Calculated properties

Task: estimate the PET-OMAD-S (machine-learned potential) result for γ-TaNO.
Answer: atomic volume 13 Å³ per atom
Experiment gives it a volume of 13.51 Å³/atom (diffraction).

Task: estimate the PBE result for HfTa3C4 (space group Pm-3m, #221) (at 5 GPa).
Answer: atomic volume 11 Å³ per atom

Q: What does PET-OMAD-S (machine-learned potential) give for alpha-Hg3S2Cl2?
A: The atomic volume is 26 Å³ per atom.
In the lab, Hg3S2Cl2 (I213) shows a volume of 25.52 Å³/atom (diffraction).

Task: estimate the PBE+D3 result for ceria (CeO2) (space group Fm-3m) (+4.5% uniaxial strain along [111]).
Answer: atomic volume 14 Å³ per atom
In the lab, unstrained CeO2 (Fm-3m) shows a volume of 13.18 Å³/atom (298 K, diffraction).

Q: What does PBE give for CsAlO2 (space group Fd-3m, #227)?
A: The atomic volume is 17 Å³ per atom.
Experiment gives CsAlO2 (Fd-3m) a volume of 16.60 Å³/atom (diffraction).

Task: estimate the r2SCAN+D3(BJ) result for Rh2O3 (space group R-3c, #167) (+1% biaxial strain in the (0001) plane).
Answer: atomic volume 11 Å³ per atom

Task: estimate the MACE-MPA-0 (machine-learned potential) result for matlockite-type PbFBr.
Answer: atomic volume 24 Å³ per atom
Experimentally, it has a volume of 22.10 Å³/atom (diffraction).

Q: What does SevenNet-0 (machine-learned potential) give for ordered Zr0.75Ti0.25Se2 (space group Pmm2, #25) (remark: doubtful: it relaxed to a cell whose proportions differ from the given one's by over 8%)?
A: The atomic volume is 30 Å³ per atom.

Q: What does r2SCAN give for Pb2FeTaO6 (space group Fm-3m, #225)?
A: The atomic volume is 13 Å³ per atom.

Task: estimate the SevenNet-0 (machine-learned potential) result for AgGaSn2O6 (space group R3, #146).
Answer: atomic volume 12 Å³ per atom

Task: estimate the r2SCAN result for Ba3WO6 (space group R-3, #148) (+0.8% biaxial strain in the (0001) plane).
Answer: atomic volume 19 Å³ per atom

Task: estimate the PET-MAD-S 1.6 (machine-learned potential) result for BaLiTeF (space group P4/nmm, #129) (-0.8% biaxial strain in the (110) plane).
Answer: atomic volume 24 Å³ per atom